DFT results

According to HSE06, HfGeO4 (space group I-4m2) (on the lattice of TiGeO4) has a calculated energy gap of 5.83 eV. According to GW (G0W0@PBE), HfTi3O8 (space group Cm) (+2% biaxial strain in the (100) plane) has a calculated minimum direct energy gap of 4.133 eV. At the r²SCAN level, trigonal InAlPSb (space group P3m1) shows a K0 of 58 GPa. At the rVV10 level, C6H5NO2 (space group P-1) shows an average volume per atom of 9.3 Å3/atom. Experiment gives C6H5NO2 (P-1) a volume of 9.91 Å³/atom (295 K, diffraction). According to PBEsol, cubic CrIr7 (space group Fm-3m) (under biaxial strain of +1.5% in the (111) plane) has an average volume per atom of 14.1 Å3/atom. According to PBEsol, orthorhombic Fe3Pt4In (space group Pmmm) (remark: doubtful) has a magnetocrystalline anisotropy per atom (positive favours an easy axis over an easy plane) of -0.333 meV/atom. According to PBEsol, monoclinic tantalum pentoxide (space group C2/m) (remark: doubtful: two programs disagree under PBEsol) has a k (193 nm) of 1.260. According to r²SCAN-L, orthorhombic InGaAl2Sb4 (space group P222) (applied [010]–[100] shear of +3.38%) has a N(E) within ~0.2 eV of EF of 0.370 states/eV per atom.